First-principles data

compound  space group  system  method  result  observed
SrAl2Si2  P-3m1  -  r2SCAN meta-GGA  lattice constant a 4.188 Å; lattice constant c 7.443 Å; density 2.905 g/cm³; mean distance to the nearest neighbour 2.657 Å  a = 4.183, c = 7.41 Å (single crystal, 90 K, single-crystal diffraction)
AgIn  C2/m  -  r2SCAN meta-GGA  lattice constant a 4.988 Å; lattice constant b 3.688 Å; lattice constant c 4.860 Å; density 8.764 g/cm³; mean distance to the nearest neighbour 2.850 Å; β of the conventional cell 109.3 °  -
AlB$_5$N$_6$  P$\bar{6}$2m  -  r2SCAN+D3(BJ)  lattice constant a 4.513 Å; lattice constant c 6.441 Å; density 2.412 g/cm³; mean distance to the nearest neighbour 1.483 Å; shortest distance from B to its first shell of neighbours 1.409 Å; longest distance from B to its first shell of neighbours 1.505 Å  -
ordered Zn$_{0.5}$Cd$_{0.5}$S$_{0.5}$Se$_{0.5}$  Pm  uniaxial strain ∥ [010]: -1%  r2SCAN meta-GGA  lattice constant a 7.132 Å; lattice constant b 4.012 Å; lattice constant c 7.140 Å; density 5.022 g/cm³; mean distance to the nearest neighbour 2.428 Å; shortest distance from Cd to its first shell of neighbours 2.532 Å  -
ordered Zr$_{0.5}$Ti$_{0.5}$O$_2$  P$\bar{3}$m1  -  PBE+D3(BJ)  lattice constant a 3.134 Å; lattice constant c 9.066 Å; density 4.373 g/cm³; mean distance to the nearest neighbour 2.049 Å  Zr0.5Ti0.5O2 (orthorhombic, Pbcn): density = 5.15 g/cm³ (theoretical density from unit cell)
ordered MgSn$_{0.5}$Si$_{0.5}$N$_2$  C2  pressurized to 4 GPa  r2SCAN meta-GGA  lattice constant a 9.986 Å; lattice constant b 4.667 Å; lattice constant c 9.201 Å; density 4.400 g/cm³; mean distance to the nearest neighbour 1.879 Å; shortest distance from Mg to its first shell of neighbours 2.038 Å  -
B$_6$InNi$_{22}$  F$\bar{4}$3m  -  DFT (PBE)  lattice constant a 10.49 Å  -
ordered Mg$_{0.5}$Zn$_{0.5}$SiN$_2$  Pc  -  DFT (PBEsol)  lattice constant a 5.013 Å; lattice constant b 5.254 Å; lattice constant c 8.082 Å; density 4.010 g/cm³; mean distance to the nearest neighbour 1.820 Å; β of the conventional cell 128.2 °  -
CoFeNiPt  Pmmm  (010) biaxial strain, ε = -1.2%  DFT (PBEsol)  lattice constant a 3.541 Å; lattice constant b 3.659 Å; lattice constant c 3.641 Å; density 12.98 g/cm³; mean distance to the nearest neighbour 2.539 Å; shortest distance from Co to its first shell of neighbours 2.539 Å  -
AlBaGe  P$\bar{6}$m2  (0001) biaxial strain, ε = +0.75%  DFT (PBE)  lattice constant a 4.416 Å; lattice constant c 5.148 Å; density 4.525 g/cm³; mean distance to the nearest neighbour 2.908 Å; shortest distance from Al to its first shell of neighbours 2.550 Å; longest distance from Al to its first shell of neighbours 2.550 Å  unstrained AlBaGe (P-6m2): a = 4.351, c = 5.14 Å (experimental lattice constant quoted from Evans et al.)
Ag$_4$In$_6$Rb  P$\bar{6}$m2  pressurized to 4 GPa  r2SCAN meta-GGA  lattice constant a 8.029 Å; lattice constant c 4.479 Å; density 8.008 g/cm³; mean distance to the nearest neighbour 2.893 Å; shortest distance from In to its first shell of neighbours 2.809 Å; longest distance from In to its first shell of neighbours 3.565 Å  -
lanthanum lutetium oxide  P3m1  (0001) biaxial strain, ε = +2%  DFT (PBEsol)  lattice constant a 3.821 Å; lattice constant c 17.19 Å; density 8.294 g/cm³; mean distance to the nearest neighbour 2.306 Å; shortest distance from Lu to its first shell of neighbours 2.131 Å; longest distance from Lu to its first shell of neighbours 2.266 Å  -
Y4TiMn3O14  R-3m  -  PBE+U  lattice constant a 7.102 Å; lattice constant c 17.46 Å  -
HfP$_2$S$_6$  Fdd2  (001) biaxial strain, ε = -0.5%  r2SCAN meta-GGA  lattice constant a 7.932 Å; lattice constant b 11.37 Å; lattice constant c 21.71 Å; density 2.936 g/cm³; mean distance to the nearest neighbour 2.077 Å; shortest distance from S to its first shell of neighbours 2.013 Å  -
Sc4N3F3  C2  -2% uniaxial strain along [100]  DFT (PBEsol)  lattice constant a 9.932 Å; lattice constant b 5.194 Å; lattice constant c 5.674 Å; density 3.661 g/cm³; mean distance to the nearest neighbour 2.055 Å; shortest distance from N to its first shell of neighbours 2.005 Å  -
FeO$_6$ReV  P4$_2$nm  -  PBE+U  lattice constant a 4.711 Å; lattice constant c 9.129 Å  -
ClCu$_3$S$_3$Te  R3m  -  DFT (PBEsol)  lattice constant a 7.278 Å; lattice constant c 10.14 Å; density 4.819 g/cm³; mean distance to the nearest neighbour 2.293 Å; shortest distance from Cl to its first shell of neighbours 2.428 Å; longest distance from Cl to its first shell of neighbours 2.428 Å  a = 7.361, c = 10.401 Å (293 K, diffraction)
CoCuRhTa  Pmmm  pressurized to 7.5 GPa  DFT (PBE)  lattice constant a 3.930 Å; lattice constant b 3.809 Å; lattice constant c 3.479 Å; density 12.96 g/cm³; mean distance to the nearest neighbour 2.579 Å; mean distance from the Cu site to its 12 nearest neighbours 2.647 Å  -
AgGeO$_5$V  C2/c  -  PBE+U  lattice constant a 6.677 Å; lattice constant b 9.019 Å; lattice constant c 7.177 Å; β of the conventional cell 114.5 °  -
CN$_2$Zr$_3$  C2/m  -  r2SCAN meta-GGA  lattice constant a 10.37 Å; lattice constant b 4.622 Å; lattice constant c 6.550 Å; density 6.995 g/cm³; mean distance to the nearest neighbour 2.305 Å  -
ordered GaP$_{0.25}$As$_{0.5}$Sb$_{0.25}$  R3m  (0001) biaxial strain, ε = +3%  DFT (PBEsol)  lattice constant a 4.167 Å; lattice constant c 39.15 Å; density 4.921 g/cm³; mean distance to the nearest neighbour 2.457 Å; shortest distance from P to its first shell of neighbours 2.350 Å; longest distance from P to its first shell of neighbours 2.496 Å  -
ordered MgGe$_{0.5}$Si$_{0.5}$N$_2$  P2$_1$  (010) biaxial strain, ε = -0.5%  DFT (PBEsol)  lattice constant a 5.363 Å; lattice constant b 5.089 Å; lattice constant c 6.517 Å; density 3.834 g/cm³; mean distance to the nearest neighbour 1.849 Å; shortest distance from Si to its first shell of neighbours 1.746 Å  -
CuAu-ordered Ga$_{0.5}$Al$_{0.5}$As  P$\bar{4}$m2  -  DFT-LDA  lattice constant a 3.984 Å; lattice constant c 5.622 Å; density 4.587 g/cm³; mean distance to the nearest neighbour 2.437 Å  -
orthorhombic perovskite barium titanate  -  uniaxial strain ∥ [100]: -1.6%  DFT (PBE)  lattice constant a 3.918 Å; lattice constant b 5.854 Å; lattice constant c 5.917 Å; density 5.706 g/cm³; mean distance to the nearest neighbour 2.059 Å; shortest distance from Ba to its first shell of neighbours 2.786 Å  BaTiO3 (Amm2): a = 3.99, b = 5.669, c = 5.682 Å (diffraction, on the paper's own axes); unstrained BaTiO3 (P4mm): density = 5.9 g/cm³ (single crystal, given as specific gravity)